Calculated properties

Calculations on Gd₅Mo₂O₁₂ (space group P1, triclinic) with r2SCAN+U yield an elastic constant (C45) of 0.0 GPa, an elastic constant (C46) of 1.4 GPa and an elastic constant (C56) of 7.0 GPa. Calculations on Zn₂Te₂O₇ (space group P1, triclinic) with r²SCAN yield an elastic constant (C45) of -11.7 GPa, an elastic constant (C46) of -5.5 GPa and an elastic constant (C56) of 0.6 GPa. With r²SCAN, we obtain for Ag₂TeSeS₂ (space group Cc, monoclinic) an elastic constant (C44) of 11.9 GPa, an elastic constant (C55) of 9.8 GPa, an elastic constant (C66) of 15.6 GPa, an elastic constant (C15) of 2.8 GPa, an elastic constant (C25) of -5.9 GPa and an elastic constant (C35) of -10.0 GPa. Calculations on La6Bi5Sb (space group C2/m) with r2SCAN+rVV10 yield an elastic constant (C46) of 18.5 GPa. Calculations on Mg₂ZrAl (space group P4/mmm, tetragonal) with r²SCAN yield an elastic constant (C11) of 119 GPa, an elastic constant (C12) of 67.6 GPa, an elastic constant (C13) of 39.7 GPa, an elastic constant (C33) of 134 GPa, an elastic constant (C44) of 66.5 GPa and an elastic constant (C66) of 78.5 GPa. Calculations on Sc₅Si₃ (space group I4/mcm, tetragonal) with r²SCAN yield an elastic constant (C11) of 204 GPa, an elastic constant (C12) of 53.0 GPa, an elastic constant (C13) of 47.4 GPa, an elastic constant (C33) of 120 GPa, an elastic constant (C44) of 31.3 GPa and an elastic constant (C66) of 82.9 GPa. With r²SCAN, we obtain for Hf6PtIn2 (space group P-62m) an elastic constant (C11) of 201 GPa, an elastic constant (C12) of 99.7 GPa, an elastic constant (C13) of 83.4 GPa, an elastic constant (C33) of 192 GPa and an elastic constant (C44) of 82.8 GPa. With r²SCAN, we obtain for α-KAl(NH₂)₄ an elastic constant (C11) of 21.2 GPa, an elastic constant (C12) of 11.2 GPa, an elastic constant (C13) of 13.8 GPa, an elastic constant (C22) of 33.5 GPa, an elastic constant (C23) of 6.7 GPa and an elastic constant (C33) of 32.6 GPa. With r²SCAN, we obtain for LuMoO₄Br (space group P1̄, triclinic) an elastic constant (C45) of 1.2 GPa, an elastic constant (C46) of 1.4 GPa and an elastic constant (C56) of 5.7 GPa. Calculations on RhPt₂Ge₄ (space group C2/m, monoclinic) with r²SCAN yield an elastic constant (C11) of 311 GPa, an elastic constant (C12) of 97.4 GPa, an elastic constant (C13) of 95.2 GPa, an elastic constant (C22) of 158 GPa, an elastic constant (C23) of 111 GPa and an elastic constant (C33) of 245 GPa. With r²SCAN, we obtain for lithium superoxide (space group Pbca, orthorhombic) an elastic constant (C44) of 10.5 GPa, an elastic constant (C55) of 11.0 GPa and an elastic constant (C66) of 47.4 GPa. In the lab, NaClO3 (P213) shows a C11 of 49.9 GPa (single crystal, 293 K, ultrasonic), a C12 of 14.2 GPa (cubic, single crystal, 298 K) and a C44 of 11.7 GPa (at 298 K, by ultrasonic pulse superposition, on a single crystal). With r²SCAN, we obtain for NaClO3 (space group P213) an elastic constant (C11) of 58.6 GPa, an elastic constant (C12) of 16.6 GPa and an elastic constant (C44) of 12.9 GPa.